First-principles data

| Crystal | Space group | System | Method | Debye temperature [K] | experimental value |
|---|---|---|---|---|---|
| V2C | Pbcn | - | B3LYP | 711 | VC0.5 (alloy, orthorhombic, Pbcn): Debye temperature = 490 K (calorimetric) |
| rock-salt NaCl | Fm-3m | - | HSE06+D3 | 338 | Debye temperature = 320 K (near absolute zero) |
| NbFeSb | F-43m | - | B3LYP | 393 | Debye temperature = 375 K (polycrystal, calorimetric, C/T vs T² fit below 11 K) |
| Eu2O2(SO4) | C2/c | - | HSE06 | 393 | Debye temperature = 360 K (powder, calorimetric, common value for Y, La, Eu compounds, ±50 K) |
| rock-salt SmTe | Fm-3m | 4f in valence | PBE0 | 190 | Debye temperature = 151 K (NaCl type, 298 K, diffraction, X-ray Debye-Waller factors) |
| PdGa | P213 | - | r2SCAN0 | 331 | - |
| K | Im-3m | - | HSEsol | 98.6 | Debye temperature = 91 K (calorimetric, limit T to 0 K) |
| Rh | Fm-3m | - | HSE06 | 515 | Debye temperature = 480 K (fcc) |
| rubidium-intercalated graphite (RbC8) | - | - | HSE06+D3 | 776 | Debye temperature = 361.9 K (calorimetric, low-temperature calorimetry) |
| zinc-blende BP | - | - | HSE06 | 1103 | Debye temperature = 985 K |
| gamma′-Ni3Al | Pm-3m | - | r2SCAN0 | 444 | Debye temperature = 467 K (Cu3Au type, calorimetric, from fit at 10 to 15 K) |
| AlB2-type MnB2 | - | - | HSE06+D3 | 941 | Debye temperature = 632 K (calorimetric, low-temperature specific heat) |
| orthorhombic ZnSb | Pbca | - | r2SCAN0 | 279 | Debye temperature = 225 K (orthorhombic, 80 K) |
| NdGaO3 | Pnma | - | HSE06+D3 | 520 | Debye temperature = 514.2 K (77 K, from elastic constants, ultrasonic elastic constants) |
| cubic Mg2Si | - | - | HSE06+D3 | 615 | Debye temperature = 398 K |
| rock-salt EuS | - | - | HSEsol | 286 | Debye temperature = 280 K (cubic) |
| spinel FeCr2S4 | Fd-3m | - | B3LYP | 422 | Debye temperature = 250 K (cubic spinel, Moessbauer Debye temperature, Moessbauer spectroscopy) |
| Magnéli phase V4O7 | - | - | HSE06+D3 | 709 | Debye temperature = 729 K |
| Cu3Au-type HfRh3 | - | - | B3LYP | 401 | Debye temperature = 400 K (calorimetric, annealed 3 h at 1700 C) |
| Na2Ti2Sb2O | I4/mmm | - | PBE0 | 334 | Debye temperature = 209 K (calorimetric, low-temperature heat capacity fit) |
| LaTi2Al20 | Fd-3m | - | r2SCAN0 | 642 | - |
| H-phase Ti2CS | - | - | B3LYP | 739 | Debye temperature = 765 K (hexagonal 211 MAX phase, ceramic, calorimetric, specific heat) |
| orpiment (As2S3) | P21/c | - | HSE06+D3 | 261 | As2S3 (amorphous): Debye temperature = 450 K (calorimetric, glass, from Cp-T curves up to Tg, ±50 K, heat capacity curves) |
| V2AlC MAX phase | P63/mmc | - | PBE0 | 786 | Debye temperature = 696 K (211 MAX phase, from elastic constants) |